When TaNbW2Co8 in P3m1, no. 156 (-3% uniaxial strain parallel to [1-100]) is calculated with PET-OMat-S (machine-learned potential), the average volume per atom is 12.2 Å³/atom.

We ran r2SCAN+rVV10 on TaPd in P4/nmm, no. 129 (remark: doubtful: it includes the strain energy of another functional's geometry) and found that its formation enthalpy is -0.38 eV atom⁻¹.

As measured, CoPt (P4/mmm) has an ordered moment of 1.7 μB (for Co, on a powder). When L10 CoPt is calculated with SCAN+rVV10, the D(E) averaged from about 0.2 eV below to about 0.2 eV above EF is 0.704 states/eV per atom, the mean magnitude of the group velocity on the Fermi surface is 4.850 10⁵ m/s, the spin polarization around the Fermi energy is -57.19 % and the maximum spin magnetic moment on a single atom is 2.151 μB.

We ran LAK on Al4BSb5 in I-4m2, no. 119 and found that its average volume per atom is 28.3 Å³/atom.

We ran PET-OMat-S+D3(BJ) (machine-learned potential) on Ba2UCu2S5 in C2/m and found that its formation enthalpy is -1.49 eV atom⁻¹.

In the lab, TiAu (Pm-3m) shows a volume of 17.23 Å³/atom (diffraction). We ran AM05 on B11 TiAu in P4/nmm and found that its average volume per atom is 16.4 Å³/atom.

We ran SCAN+rVV10 on Hf4Pt4Zn3Cd in P-1, no. 2 and found that its D(E) averaged from about 0.4 eV below to about 0.4 eV above EF is 0.373 states/eV per atom.

We ran PET-OMat-S+D3(BJ) (machine-learned potential) on Mg2HgZn2Se5 in I-4m2, no. 119 and found that its bulk elastic modulus is 54 GPa.

In the lab, Zn3CdSe4 (alloy, F-43m) shows a band gap of 2.46 eV (film, 15 K, photoluminescence). When Zn3CdSe4 in Cm is calculated with HSE06, the theoretical band gap is 2.02 eV.

We ran PBEsol on MgTiO3 in P4mm (on the lattice of MgHfO3) (remark: doubtful) and found that its hole effective mass mh* harmonically averaged over directions is 1.735 m_e.

We ran PBEsol on Nb3Mo3SiGe in R3 and found that its elastic modulus C33 is 369.6 GPa, its elastic modulus C44 is 131.0 GPa, its polycrystalline Poisson's ratio ν (Hill average) is 0.275, its longitudinal sound speed in the polycrystalline material is 6.580 km s⁻¹, its vt (polycrystal) is 3.664 km s⁻¹ and its Debye temperature from elastic constants is 488.1 K.

When NaCl-type NpP is calculated with PBEsol+SOC, the total magnetic moment per atom is 1.48 μB/atom.

We ran r2SCAN on IrPt12Ga3 in P4/mmm (remark: doubtful: a missing or small moment may come from starting with too little spin, or none) and found that its total magnetic moment per atom is 0.00 μB/atom.

We ran PBEsol on MnSn6 in Cmcm, no. 63 (P = 3 GPa) and found that its average volume per atom is 23.0 Å³/atom.

Experiment gives PtSn (P63/mmc) a volume of 19.91 Å³/atom (diffraction). When NiAs-type PtSn in P63/mmc, no. 194 is calculated with PET-MAD-S 1.6 (machine-learned potential), the average volume per atom is 20.3 Å³/atom.

When Co3Ti2Si in P-3m1, no. 164 is calculated with PBEsol+DMFT, the largest lasting magnetic moment of any d shell in the paramagnetic regime is 0.536 μB, the highest instantaneous on-site magnetic moment of the d electrons is 1.596 μB and the quasiparticle mass enhancement is 1.687.

When NbSn in Pm-3m is calculated with PET-OMat-S (machine-learned potential), the average volume per atom is 20.0 Å³/atom.

When PbZnSSe in P2/m, no. 10 is calculated with r2SCAN, the D(E) averaged from about 0.2 eV below to about 0.2 eV above EF is 0.179 states/eV per atom.

We ran PET-MAD-S 1.6 (machine-learned potential) on HgZn3STe3 in R3m, no. 160 and found that its lowest zone-center optical phonon frequency (negative if imaginary) is 23.01 cm^-1.

We ran GW (G0W0@r2SCAN) on Al6PAs2Sb3 in Cm and found that its theoretical band gap is 1.51 eV.

We ran r2SCAN on Ta2WGe2 in P4/mbm, no. 127 (+3% isotropic strain within the (001) plane) and found that its D(E) averaged from about 0.2 eV below to about 0.2 eV above EF is 0.546 states/eV per atom, its strain energy per atom is 28.69 meV atom⁻¹ and its mean biaxial stress (tension positive) is 8.875 GPa.

When Pb3MgHg2Te6 in Cmmm (at 4 GPa) is calculated with r2SCAN, the average volume per atom is 29.2 Å³/atom.

When MgZn2HgTe4 in I-4, no. 82 is calculated with GW (G0W0@HSE06), the theoretical band gap is 2.14 eV.

We ran HSE03 on InSiTe3 in P-31m, no. 162 (shear strain of +4.5% between the [11-20] and [1-100] directions) and found that its theoretical lowest direct band-gap energy E_dir is 1.024 eV and its median energy of optical transitions is 3.812 eV.

We ran r2SCAN+rVV10 on MnCoAl4O8 in F-43m, no. 216 (remark: not the ground state) and found that its maximum spin magnetic moment on a single atom is 4.138 μB.

When Mg2BeCd2HgSe6 in Pm, no. 6 is calculated with SCAN, the formation enthalpy is -0.86 eV atom⁻¹.

We ran r2SCAN on La4Sc4Ge4CN in Cmmm, no. 65 (+0.8% uniaxial strain parallel to [100]) and found that its maximum first-shell Sc–neighbour separation r_max is 2.246 angstrom and its average transverse strain is -0.131 %.

When hexagonal WC in P-6m2 (-1.5% biaxial strain in the (11-20) plane) is calculated with MS-PBEl, the D(E) averaged from about 0.2 eV below to about 0.2 eV above EF is 0.144 states/eV per atom, the strain energy per atom is 13.15 meV atom⁻¹ and the mean biaxial stress (tension positive) is -13.66 GPa.

We ran r2SCAN+rVV10 on hexagonal Mn3Sn in P63/mmc, no. 194 and found that its total magnetic moment per atom is 2.77 μB/atom.

We ran r2SCAN on MgPtPd2 in P4/mmm, no. 123 and found that its Debye temperature from elastic constants is 288.5 K.

We ran r2SCAN0 on HfTi3S8 in R-3m, no. 166 and found that its theoretical lowest direct band-gap energy E_dir is 1.630 eV.

When FePt6Pd in I4/mmm, no. 139 is calculated with PBEsol, the formation enthalpy is -0.10 eV atom⁻¹.